Simulation summary

Within MACE-MPA-0 (machine-learned potential), Sn2Ge2SSe3 (R3m) is found to have a volume per atom of 25.1 Å^3/atom.
Within r2SCAN+SOC, SnZn2Ba (R-3m) is found to have an E_form of -0.29 eV atom⁻¹.
ZnAgNaSiTe4 (I-4) was studied in PET-OMat-S (machine-learned potential) (remark: without LO-TO splitting), where its highest optical phonon frequency at Γ equals 333 cm⁻¹.
AgZnPO4 (I-4) was studied in SevenNet-0 (machine-learned potential), where its minimum optical phonon frequency ω_min at the Γ point (imaginary modes negative) equals 61.58 cm⁻¹.
Ge3PO4F3 (P1) was studied in LDA (remark: doubtful: it includes the strain energy of another functional's geometry), where its E_form equals -2.08 eV atom⁻¹.
Ga2In3AgS4Se4 (P-4) was studied in PBEsol (remark: doubtful: the gap is so narrow that the bands may be inverted), where its hole conductivity effective mass (directional harmonic mean) equals 0.871 m₀.
Within rVV10, SiH3Br (Cmc21) (1 GPa) is found to have a minimum optical phonon frequency ω_min at the Γ point (imaginary modes negative) of 49.33 cm⁻¹.
BiF3 (Cmcm) was studied in PET-OMat-S+D3(BJ) (machine-learned potential), where its volume per atom equals 13.7 Å^3/atom. In the lab, BiF3 (Fm-3m) shows a volume of 12.10 Å³/atom (295 K, diffraction).
Al2Co3V (P4/mmm) (-2.4% [001] uniaxial strain) was studied in LDA (VWN), where its electronic density of states near the Fermi level (within about 0.2 eV) equals 1.053 states/eV per atom, its spin polarisation in the vicinity of the Fermi level equals 38.57 % and its largest local magnetic moment (spin contribution) equals 0.432 μ_B.
Zn3Cu2IrZr3 (P-62m) was studied in MACE-MPA-0 (machine-learned potential), where its G_VRH equals 42.70 GPa, its VRH-averaged elastic modulus E equals 113.9 GPa, its second-order elastic constant C11 equals 194.9 GPa, its second-order elastic constant C12 equals 79.38 GPa, its second-order elastic constant C13 equals 97.38 GPa and its second-order elastic constant C33 equals 118.0 GPa.
ZnRb2F4 (I4/mmm) (lattice fixed to that of Rb2CdF4) was studied in r2SCAN (remark: doubtful: two programs disagree under PBEsol), where its minimum optical phonon frequency ω_min at the Γ point (imaginary modes negative) equals 57.69 cm⁻¹.
Within PBEsol, Cs2TeBr4I2 (C2/m) (remark: doubtful: it relaxed to a cell whose proportions differ from the given one's by over 8%) is found to have an effective mass of electrons of 0.32 m₀.
Within SG4, Sn2Co (I4/mcm) (+1.5% [110] uniaxial strain) is found to have an electronic density of states near the Fermi level (within about 0.2 eV) of 0.481 states/eV per atom, an E_strain of 2.304 meV atom⁻¹ and a uniaxial stress (+ tensile, − compressive) of 2.861 GPa.
Within RS-DDH, Cd2Cs2SSe2 (C2/m) (-2% (100) biaxial strain) is found to have a calculated energy band gap of 2.89 eV.
ZrTl2F6 (P-3m1) (5 GPa) was studied in r2SCAN (remark: without LO-TO splitting), where its highest optical phonon frequency at Γ equals 589 cm⁻¹.
Mg2AsP7 (P1) (-1% (001) biaxial strain) was studied in r2SCAN, where its calculated lowest direct band-gap energy E_dir equals 0.795 eV.
W4VTa3 (P4/mmm) was studied in r2SCAN, where its electronic density of states near the Fermi level (within about 0.2 eV) equals 0.743 states/eV per atom.
Al2In3NAs4 (Cm) was studied in r2SCAN+rVV10, where its E_form equals -0.40 eV atom⁻¹.
scheelite ZrGeO4 (-0.8% (100) biaxial strain) was studied in PBEsol, where its volume per atom equals 10.3 Å^3/atom. Experiment gives unstrained ZrGeO4 (I41/a) a volume of 10.41 Å³/atom (diffraction).
Within r2SCAN, W3Nb (Immm) is found to have an aggregate shear-wave velocity VS of 2.765 km s⁻¹ and a θD from the mean sound velocity of 362.3 K.
Within PBEsol, AlHg2KS4 (I222) is found to have an effective mass of electrons of 0.27 m₀.
Within HSE06, Ga6PNSb4 (C222) is found to have a ΔH_mix relative to Ga3NSb2 (I-4m2) and Ga3PSb2 (I-4m2) of -21.84 meV atom⁻¹.
Li3N (Pm-3m) (+2% [001] uniaxial strain) was studied in r2SCAN, where its E_strain equals 1.294 meV atom⁻¹ and its uniaxial stress (+ tensile, − compressive) equals 2.251 GPa.
GaAlZn3CdNa2Se8 (P1) was studied in PBEsol (remark: without LO-TO splitting), where its highest optical phonon frequency at Γ equals 361 cm⁻¹.